First-principles data

Crystal & Symmetry & Functional & Remark & Result & experimental value \\
\hline
CdHg$_4$SeTe$_4$ & R3m & DFT-r2SCAN & - & volume 34.2 Å³/atom & - \\
TaNbAu & P4/nmm & PET-MAD-S 1.6 (machine-learned potential) & - & shear modulus (Hill average) 47.22 GPa; Young's modulus (Hill average) 128.6 GPa; elastic constant C11 188.2 GPa; elastic constant C12 144.4 GPa; elastic constant C13 128.2 GPa; elastic constant C33 215.2 GPa & - \\
HfZrSe$_3$Te & P3m1 & HSE06+D3(BJ) & without LO-TO splitting & highest zone-center phonon 269 cm-1 & - \\
Zn$_2$GeO$_4$ & I$\bar{4}$2m & DFT-HSE06 & - & volume 13.3 Å³/atom & Zn2GeO4 (R-3): volume = 13.41 Å³/atom (diffraction) \\